* Sr4OF6 (P42/nmc): DFT-r2SCAN volume 17.6 Å³/atom
* orthorhombic As2 Ga1 K2 Li1 (Ibam): r2SCAN+rVV10 volume 24.5 Å³/atom [expt.: As2 Ga1 K2 Li1 (Cmce): volume 24.63 Å³/atom (diffraction)]
* tetragonal Al1 O2 Rb1 (I-42d): DFT-r2SCAN volume 15.5 Å³/atom [expt.: Al1 O2 Rb1 (Fd-3m): volume 15.47 Å³/atom (diffraction)]
* monoclinic B2 Li3 O6 Sc1 (P2<sub>1</sub>/c): SCAN volume 9.5 Å³/atom [expt.: volume 9.69 Å³/atom (293 K, diffraction)]
* rock-salt ScSb: DFT-r2SCAN volume 25.4 Å³/atom [expt.: volume 24.87 Å³/atom (diffraction)]
* NbMo2Re (F-43m): DFT-r2SCAN volume 15.9 Å³/atom
* monoclinic Ag3 Ni3 O8 Te1 (C2/m): DFT-r2SCAN volume 12.9 Å³/atom
* Ga1 P1: DFT-r2SCAN volume 20.3 Å³/atom [expt.: volume 20.24 Å³/atom (diffraction)]